compound; space group; case; functional; remark; result; measured
tetragonal AsMnSr; P4/nmm, #129; -; r²SCAN+D3(BJ); "not the ground state; doubtful: it relaxed to a cell whose proportions differ from the given one's by over 8%; without LO-TO splitting"; highest phonon wavenumber at q = 0 (without LO–TO splitting) 216 cm^-1; -
rhombohedral ordered Mg0.4Cd0.6S; R-3m, #166; +2% biaxial strain in the (10-10) plane; DFT-PBEsol; doubtful; "mean high-frequency relative permittivity 7.593; long-wavelength index of refraction (isotropic average) 2.756"; -
LaPdGeN; P4/nmm; -; DFT-r2SCAN; -; "basal-plane ρe-ph at room temperature 41.19 μΩ-cm; phonon-limited electrical resistivity ρc at room temperature 48.99 μΩ-cm; e-ph coupling constant 0.489; electron mean free path λ (300 K) 4.433 nm"; -
hexagonal F6InThTl; P-6, #174; +1.5% biaxial strain in the (0001) plane; DFT-HSE06; without LO-TO splitting; highest phonon wavenumber at q = 0 (without LO–TO splitting) 437 cm^-1; -
tetragonal Ag2CuIn; I4/mmm, #139; -; DFT-HSE06; -; volume 17.3 Å^3/atom; -
HfPtAu2; P4/mmm; -; SevenNet-0 (machine-learned potential); -; formation energy -0.66 eV per atom; -
trigonal S4Se6Sn4Ti; P3m1, #156; +1.5% biaxial strain in the (0001) plane; SevenNet-l3i5+D3(BJ) (machine-learned potential); without LO-TO splitting; highest phonon wavenumber at q = 0 (without LO–TO splitting) 307 cm^-1; -
orthorhombic CrTi2; Cmcm, #63; -1% biaxial strain in the (001) plane; DFT-HSE06; -; volume 14.9 Å^3/atom; -
orthorhombic Mo3Sn2V6Zn; Immm, #71; on the lattice of V6Mo3Al2Zn; DFT-PBEsol; without LO-TO splitting; highest phonon wavenumber at q = 0 (without LO–TO splitting) 302 cm^-1; -
trigonal CNNb2Ta2; P3m1, #156; -2% biaxial strain in the (11-20) plane; DFT-PBEsol; without LO-TO splitting; highest phonon wavenumber at q = 0 (without LO–TO splitting) 700 cm^-1; -
orthorhombic CuHfNiRh; Pmmm, #47; -; OFR2; -; volume 13.6 Å^3/atom; -
rocksalt CTi; -; +2% uniaxial strain along [111]; DFT (LDA); -; "D(E) averaged from about 0.2 eV below to about 0.2 eV above EF 0.157 states/eV per atom; mean carrier speed at the Fermi energy 5.312 10⁵ m/s; strain energy per atom 5.316 meV atom⁻¹; uniaxial stress (tension positive) 9.007 GPa"; -
monoclinic O4ScY; Cm, #8; -; DFT-r2SCAN; -; volume 11.7 Å^3/atom; -
orthorhombic AgAlMo3Nb3; Pmm2, #25; -; DFT (LDA); -; D(E) averaged from about 0.2 eV below to about 0.2 eV above EF 1.104 states/eV per atom; -
orthorhombic As2B4InP3; Imm2, #44; -; DFT-HSE06; -; "D_calc 4.549 g/cm^3; mean distance to the closest neighbouring atom 2.042 Å; a-axis length 3.407 Å; unit-cell edge length b 17.34 Å; length of lattice vector c 4.951 Å; mean distance between the boron site and the 4 closest atoms 2.054 Å"; -
cubic CrGaRu2; Fm-3m, #225; on the lattice of CrMn2Ga; r²SCAN-L; -; "D(E) averaged from about 0.2 eV below to about 0.2 eV above EF 1.106 states/eV per atom; mean carrier speed at the Fermi energy 1.767 10⁵ m/s; spin polarisation near the Fermi level 75.11 %; highest spin moment of any atom 1.653 μ_B"; -
MnGa4; Im-3m; -; rMS-RPBEl; -; "D(E) averaged from about 0.4 eV below to about 0.4 eV above EF 0.266 states/eV per atom; highest spin moment of any atom 1.571 μ_B"; ordered moment 0.8 μB (cubic PtHg4 type, for Mn, 1.5 K, neutron powder diffraction)
CdI2-type Te2Zr; -; +2% uniaxial strain along [11-20]; HSE06+D3(BJ); -; "D(E) averaged from about 0.2 eV below to about 0.2 eV above EF 0.199 states/eV per atom; mean carrier speed at the Fermi energy 5.056 10⁵ m/s; strain energy per atom 2.526 meV atom⁻¹; uniaxial stress (tension positive) 1.524 GPa"; -
NaO3At; R3c; -; DFT-PBEsol; -; θD from the mean sound velocity 299.1 K; -
trigonal ordered Na0.5Rb0.5TaS2; P-3m1, #164; -; DFT-r2SCAN; doubtful: two programs disagree under PBEsol; c-axis lattice thermal conductivity at room temperature 3.393 W m⁻¹ K⁻¹; -
monoclinic Mg2Nb2O7; C2/m, #12; -; DFT-PBEsol; -; "D_calc 3.893 g/cm^3; mean distance to the closest neighbouring atom 1.887 Å; a-axis length 6.565 Å; unit-cell edge length b 8.734 Å; length of lattice vector c 5.264 Å; lattice angle β of the conventional cell 101.7 degrees"; -
LaAlO3; R-3; -; DFT-r2SCAN; without LO-TO splitting; highest phonon wavenumber at q = 0 (without LO–TO splitting) 675 cm^-1; -
rhombohedral F3Pd; R-3c, #167; +1.8% shear strain between [1-100] and [11-20]; DFT-PBEsol; -; "D(E) averaged from about 0.2 eV below to about 0.2 eV above EF 0.706 states/eV per atom; strain energy per atom 0.206 meV atom⁻¹; shear stress τ 0.281 GPa"; -
trigonal AuCuGe2Sc2; P3m1, #156; -; DFT-PBEsol; -; incompressibility 114 GPa; -